Simulation summary

Q: What does GGA-PBEsol give for CaZn3SeTe3 (R3m, #160) (under 6 GPa)?
A: The lowest optical phonon at the zone centre (negative if imaginary) is -25.56 cm⁻¹, the mean electronic relative permittivity is 7.493, the long-wavelength refractive index (mean over directions) is 2.737 and the birefringence (extraordinary less ordinary index) is -0.152.

Task: estimate the PET-OMAD-S+D3(BJ) (machine-learned potential) result for ordered Zn0.5Cd0.5Se (P3m1, #156) (4/4 SL).
Answer: volume 24.4 Å³ per atom

Task: estimate the SevenNet-0 (machine-learned potential) result for CoNiCuAl3 (P3m1, #156) (+1.6% biaxial strain parallel to (11-20)).
Answer: volume 12.4 Å³ per atom

Q: What does PET-OMat-S (machine-learned potential) give for ferroelectric LiNbO3 (R3c, #161) (under 12 GPa)?
A: The mean lattice thermal conductivity at 300 K is 7.207 W/(m K), the lattice thermal conductivity across the c axis at 300 K is 6.619 W/(m K), the lattice thermal conductivity along the c axis at 300 K is 8.383 W/(m K) and the mean lattice thermal conductivity at 300 K with a single isotope of each element is 7.223 W/(m K).
In the lab, LiNbO3 (R3c) at ambient pressure shows a thermal conductivity of 4.6 W/(m K), a thermal conductivity of 4.5 W/(m K) (single crystal, in the basal plane, 300 K) and a thermal conductivity of 4.4 W/(m K) (single crystal, along c, 300 K).

Task: estimate the HSE06 result for HgTe (P42/mnm).
Answer: volume 37.5 Å³ per atom
Measurements on HgTe (F-43m) find a volume of 33.50 Å³/atom (diffraction).

Q: What does r²SCAN give for Y2LuAlO (P4/mmm, #123) (under 5 GPa)?
A: The volume is 19.5 Å³ per atom.

Task: estimate the HSE06 result for PdCuIn2 (P4/mmm, #123).
Answer: calculated band gap 0.00 eV

Q: What does r2SCAN+SOC give for GaSi5 (P-6m2, #187) (lattice parameters set to GaAl5 values)?
A: The density of states within about 0.2 eV of the Fermi level is 0.414 states/eV per atom.